First-principles data

SnSr4S5 [I4/m]
functional: DFT (LDA)
cell volume per atom: 25.4 Å³ per atom

Sb4Se3 [R-3m], neutral O interstitial, 28-atom cell
functional: r2SCAN+D3(BJ)
calculated occupied-unoccupied gap: 0.000 eV

Al3Au2PtTiZrHf [Pm]
functional: DFT (LDA)
remark: doubtful: it includes the strain energy of another functional's geometry
HfZr2PtAu2Al3–HfTi2PtAu2Al3 mixing energy (Amm2 endmembers as reference): 1.404 meV/atom

cubic Laves phase Pt2Eu, iridium-for-platinum substitution, site fraction 1/16
functional: HSEsol
spin polarisation of the electronic states near the Fermi level: 18.47 %
net spin magnetic moment per cell: 56.87 μ_B
maximum spin magnetic moment on a single atom: 7.003 μ_B

AlZn4Au5 [P4/mmm]
functional: DFT-PBEsol
remark: without LO-TO splitting
ω_max(Γ): 252 cm^-1

ordered Mo0.25W0.75Te2 [Pm]
functional: rev-vdW-DF2
remark: doubtful: it includes the strain energy of another functional's geometry
MoTe2–WTe2 mixing energy (P21/m endmembers as reference): 0.186 meV/atom

SnCa3 [P63/mmc]
functional: DFT-PBEsol
D(E) averaged from about 0.2 eV below to about 0.2 eV above EF: 0.332 states/eV per atom

Mg2YCu2Ge2 [R-3m], (11-20) surface, 4.2 Å film
functional: DFT-PBEsol
D(E) averaged from about 0.2 eV below to about 0.2 eV above EF: 0.524 states/eV per atom

CdPb2S2Se [I4/mmm], gallium-for-lead substitution, site fraction 1/10
functional: HSEsol
D(E) averaged from about 0.4 eV below to about 0.4 eV above EF: 0.139 states/eV per atom

Sc8PdCu2 [C2/m], Ag substituting for Cu, 12.5% Ag
functional: DFT-PBEsol
D(E) averaged from about 0.4 eV below to about 0.4 eV above EF: 0.999 states/eV per atom

AlCa2F8, thin (100)-oriented layer, thickness ≈ 13 Å, indices referred to the ordered cell
functional: DFT (r2SCAN)
calculated band gap: 0.00 eV

Zn2Rh3Mo [P4/mmm], (101)-oriented surface, 10.9 Å slab
functional: DFT-PBEsol
D(E) averaged from about 0.2 eV below to about 0.2 eV above EF: 0.732 states/eV per atom

ordered RbCuMnTe1.5S0.5 [C2]
functional: PET-OMat-S (machine-learned potential)
remark: not the ground state
speed of sound (shear waves, polycrystal): 1.459 km/s
elastic Debye temperature θD: 159.4 K

Y2Co12P7 [P-6], Se substituting for P (site 1 of 3), 1 in 14
functional: PET-OMat-S (machine-learned potential)
substitution energy: 1.43 eV

MoVO5 [P4/n], fluorine-for-oxygen substitution (1-fold site), doped with 5% fluorine
functional: r2SCAN+D3(BJ)
remark: doubtful
calculated largest Eg near the Fermi energy: 1.448 eV
observed: undoped MoVO5 (P4/n): band gap = 1.6 eV (photoacoustic spectroscopy)

Ta2Hf3S5Se5 [P3m1], neutral hafnium vacancy (next to 3 S and 3 Se), cell size N_atoms = 45
functional: HISS
D(E) averaged from about 0.4 eV below to about 0.4 eV above EF: 0.262 states/eV per atom

AlCuTe2 [I-42d], lithium-for-copper substitution, site fraction 1/8
functional: DFT (r2SCAN)
unit-cell parameter a: 6.070 Å
c lattice constant: 12.01 Å
mean distance between the dopant and its 4 nearest neighbours: 2.677 Å
relative change in volume per atom: 0.919 %

AlRu4Ta2Ti [R-3m], (11-20)-oriented surface, 4.3 Å slab
functional: DFT (r2SCAN)
electron work function: 4.52 eV

SnTiS4 [P21/c], (001)-oriented surface, 6.1 Å slab
functional: hybrid DFT (HSE06)
remark: doubtful: the cells may differ in a second way, such as a distortion that only some of them made, so their differences needn't come from the stated change
calculated smallest direct gap: 1.841 eV

WMnGa2O8 [Cmmm], neutral oxygen self-interstitial, cell size N_atoms = 24
functional: DFT (r2SCAN)
net spin magnetic moment per cell: 6 μ_B
maximum spin magnetic moment on a single atom: 2.594 μ_B

CoY2S2Te2O14 [P-1], lanthanum-for-yttrium substitution, site fraction 1/4
functional: hybrid DFT (HSE06)
calculated largest Eg near the Fermi energy: 4.651 eV
calculated occupied-unoccupied gap: 4.651 eV
net spin magnetic moment per cell: 6 μ_B
maximum spin magnetic moment on a single atom: 2.698 μ_B

ZnCd2Te3 [C2]
functional: DFT (r2SCAN)
calculated band gap: 1.29 eV

WTl2Cl4Br2 [C2/m], (110)-oriented surface, 11.4 Å slab
functional: MS0
D(E) averaged from about 0.2 eV below to about 0.2 eV above EF: 1.173 states/eV per atom

In4P3As, (11-20) film, about 10 Å thick ({110} on the underlying cubic axes), with N for the outermost As
functional: hybrid DFT (HSE06)
calculated band gap: 1.47 eV